Simulation summary

Task: estimate the DFT-PBEsol result for orthorhombic iron oxyfluoride (Pmn2₁, No. 31).
Answer: crystal density 4.76 g/cc
Measurements on FeOF (rutile, P42/mnm) find a density of 4.56 g/cm³ (X-ray density, X-ray cell).

Task: estimate the rev-vdW-DF2 result for rhombohedral Li₂TlSbF₆ (R3, No. 146).
Answer: crystal density 4.46 g/cc and energy relative to competing phases 100 meV atom⁻¹

Q: What does DFT-r2SCAN give for cubic He₂MnMoF₆ (Fm3̄m, No. 225)?
A: The crystal density is 3.39 g/cc and the E_coh is 3.63 eV atom⁻¹.

Task: estimate the DFT-HSE06 result for trigonal Rb₂Au₃As₂ (P3̄m1, No. 164).
Answer: calculated bandgap 1.1 eV

Task: estimate the DFT-PBE result for tetragonal Cu₂B₃S₂ (I4/m, No. 87).
Answer: net magnetic moment μ 0.0 μB/atom

Q: What does DFT-r2SCAN give for monoclinic lithium orthoantimonate (C2/c, No. 15)?
A: The crystal density is 4.57 g/cc, the energy relative to competing phases is -38 meV atom⁻¹ and the E_coh is 4.35 eV atom⁻¹.

Task: estimate the optB86b-vdW result for cubic AcPtSb (F4̄3m, No. 216).
Answer: V/N 29 Å³ per atom

Q: What does DFT-r2SCAN give for CsMn2AsPo (I4mm)?
A: The calculated direct band gap is 1.31 eV.

Q: What does r²SCAN+U give for NaCrO2(SO4) (C2/m) (remark: the magnetic order is undecided)?
A: The net magnetic moment μ is 0.1 μB/atom.

Q: What does DFT-r2SCAN give for Cs3Li5Mo4O16 (R3)?
A: The calculated bandgap is 4.9 eV.

Q: What does optB86b-vdW give for trigonal PtTeSe (P3m1, No. 156)?
A: The enthalpy of formation is -0.4 eV atom⁻¹.

Q: What does r²SCAN+rVV10 give for tetragonal AgBe₃S₄ (P4̄m2, No. 115)?
A: The crystal density is 3.42 g/cc, the E_coh is 4.26 eV atom⁻¹ and the density of states at the Fermi level is 0.21 per eV per atom.

Task: estimate the HSEsol result for rhombohedral MgCd₂WO₆ (R3, No. 146).
Answer: calculated bandgap 4.1 eV

Q: What does DFT-r2SCAN give for tetragonal KCuMnF₆ (I4̄m2, No. 119)?
A: The enthalpy of formation is -2.6 eV atom⁻¹.

Task: estimate the r²SCAN+U result for orthorhombic Mg₅Co₂O₈ (Immm, No. 71).
Answer: V/N 10 Å³ per atom

Q: What does r²SCAN+U give for triclinic RbFeSi₂O₆ (P1, No. 1)?
A: The enthalpy of formation is -2.6 eV atom⁻¹.

Q: What does DFT-HSE06 give for rhombohedral ReOs₃Si₃As (R3, No. 146)?
A: The calculated bandgap is 1.1 eV.

Q: What does DFT-r2SCAN give for RbSb2F7 (C2/m)?
A: The crystal density is 4.34 g/cc and the E_coh is 3.80 eV atom⁻¹.
Experimentally, RbSb2F7 (monoclinic, P21/c) has a density of 4.328 g/cm³.

Task: estimate the r²SCAN+rVV10 result for tetragonal MnAl₂Te₄ (I4̄2m, No. 121).
Answer: V/N 31 Å³ per atom

Q: What does DFT-HSE06 give for monoclinic Ca₂Ti₃O₈ (C2/m, No. 12)?
A: The calculated bandgap is 4.4 eV.

Task: estimate the DFT-r2SCAN result for triclinic Mn₃O₂(SO₄)₂ (P1̄, No. 2).
Answer: crystal density 3.62 g/cc and E_coh 4.65 eV atom⁻¹

Task: estimate the r²SCANh result for hexagonal TlAcSe₂ (P6₃/mmc, No. 194).
Answer: V/N 35 Å³ per atom

Task: estimate the DFT-r2SCAN result for tetragonal NaPaF₆ (P4₂/m, No. 84).
Answer: V/N 20 Å³ per atom

Task: estimate the PBEsol against the same mixture result for beta-copper pyrophosphate (compare: mixture).
Answer: ΔE vs. competing-phase mixture (PBEsol) -11 meV atom⁻¹

Q: What does DFT-r2SCAN give for orthorhombic BaBeNpN₃ (Cmcm, No. 63)?
A: The V/N is 15 Å³ per atom.

Q: What does DFT-r2SCAN give for monoclinic KCr₅Te₄Se₄ (C2/m, No. 12)?
A: The net magnetic moment μ is 1.1 μB/atom.

Q: What does a Pourbaix diagram (r²SCAN, with tabulated energies of ions and oxides) give for LiVN2 (I-42d) (pH: 7)?
A: The Gibbs free energy relative to the stable Pourbaix phases at 0 V and pH 7 is 1.13 eV atom⁻¹, the proportion of atoms other than O and H forming aqueous or gaseous species at 0 V and pH 7 is 75 % and the volume of O-bearing solid corrosion products normalized to the volume of material consumed (pH 7, 0 V) is 0.6.

Task: estimate the DFT-r2SCAN result for tetragonal BaSn₃ (I4/mmm, No. 139).
Answer: enthalpy of formation -0.5 eV atom⁻¹
In the lab, BaSn3 (P63/mmc) shows a formation enthalpy of -189 kJ/mol (relative to gray tin).

Q: What does DFT-HSE06 give for monoclinic Y₂NCl₃ (P2₁/m, No. 11)?
A: The enthalpy of formation is -2.3 eV atom⁻¹.

Q: What does DFT-PBE give for hexagonal NdPtSb (P6₃mc, No. 186)?
A: The enthalpy of formation is -1.1 eV atom⁻¹.

Task: estimate the r²SCAN+rVV10 result for kesterite copper zinc germanium selenide.
Answer: enthalpy of formation -0.4 eV atom⁻¹

Q: What does DFT-PBE give for CrCoB (Pnma)?
A: The crystal density is 7.47 g/cc, the energy relative to competing phases is 23 meV atom⁻¹, the E_coh is 5.46 eV atom⁻¹ and the density of states at the Fermi level is 0.54 per eV per atom.